Simulation summary

According to DFT-PBEsol, In2(TeO3)3 (P63/m) has a volume of 23.1 Å³/atom. According to DFT (r2SCAN), monoclinic Ho2Si2O7 (P21/c) has a volume of 11.3 Å³/atom. As measured, Ho2Si2O7 (P-1) has a volume of 11.91 Å³/atom (diffraction). At the LAK level, trigonal Na3Sr24Ca46P47 (P31m) shows a net moment of 0.00 μB/atom. According to DFT (r2SCAN), the (210) surface of tetragonal Ag2ZnO2 (P41212) has a surface energy of 0.86 J/m2. According to RPBE, the (100) surface of cubic YNi4In (F-43m) has an adsorption energy of whole NH3 in RPBE of -0.76 eV. At the RPBE level, the (001) surface of YbPtZnGa (Pnma) shows an adsorption energy of H by RPBE of -0.12 eV. At the DFT (r2SCAN) level, the (0001) surface of Zr16Cd5Ga5N8 (R3m) shows a surface energy of 0.91 J/m2. At the hybrid DFT (HSE06) level, monoclinic La16Ga8AsN23 (P2) shows a calculated band gap with spin-orbit coupling of 1.99 eV. According to r²SCAN+rVV10, orthorhombic TlIn7P8 (Fmm2) has a density of 5.08 g/cm³, an energy above competing phases of 28 meV/atom and a cohesive energy of 3.36 eV/atom. At the r²SCAN+rVV10 level, rhombohedral Tl3Zn2Ta3O14 (R-3m) shows a shear modulus of 62 GPa and a Young's modulus of 165 GPa. According to DFT (r2SCAN), Na4MgCl6 (R-3c) has a bulk modulus of 22 GPa. According to r²SCAN+rVV10, trigonal In19As14Te7 (P31m) has an elongation of the equilibrium shape of 1, a flatness of the equilibrium shape of 1.02, a share of the equilibrium shape on its main form of face of 41 %, a mean surface energy of the equilibrium shape of 0.60 J/m², a formation energy of a 5 nm particle of -0.209 eV per atom and a sphericity of the equilibrium shape of 0.93. According to DFT (r2SCAN), hexagonal Hf3Ni3Pt9In (P-6m2) has an energy of formation of -0.85 eV/atom. According to r²SCAN+rVV10, orthorhombic InSnNb2S4 (Pmm2) has an energy of formation of -1.04 eV/atom. At the DFT (r2SCAN) level, orthorhombic ordered Mg0.5Zn0.5O (Pbam) shows an energy of formation of -2.23 eV/atom. At the r²SCAN+rVV10 level, tetragonal MgGa2S4 (I-42m) shows a calculated least direct gap of 2.62 eV. According to DFT (r2SCAN), Zn2As2O7 (P21/c) has a net moment of 0.00 μB/atom. According to DFT (r2SCAN), orthorhombic CaGe2O5 (Pbca) has an energy of formation of -2.21 eV/atom. At the DFT (r2SCAN) level, tetragonal Au3GaAl8 (I4/mmm) shows an energy of formation of -0.37 eV/atom. According to DFT (r2SCAN), BaRh2Ge2 (I4/mmm) has an elongation of the equilibrium shape of 1, a flatness of the equilibrium shape of 1.58, a share of the equilibrium shape on its main form of face of 41 %, a mean surface energy of the equilibrium shape of 1.06 J/m², a formation energy of a 5 nm particle of -0.639 eV per atom and a sphericity of the equilibrium shape of 0.92. At the DFT (r2SCAN) level, monoclinic Ni3CuGe4 (Pm) shows a shear modulus of 34 GPa and a Young's modulus of 91 GPa. According to DFT (r2SCAN), Sr3HfGe2O9 (P-3m1) has a volume of 11.9 Å³/atom. At the DFT (r2SCAN) level, H in an interstitial position (H_i) in tetragonal LuScPd (I41/amd) shows a binding energy of one added H atom of 0.83 eV, a volume that one added H atom takes up of 0.2 Å³ and a change of the cell's net moment with one H atom added of 0.00 μB. According to DFT (r2SCAN), tetragonal ZrPtAu (I4mm) has a density of 14.82 g/cm³, an energy above competing phases of 16 meV/atom, a cohesive energy of 5.89 eV/atom and a states at Fermi level of 0.35 per eV per atom.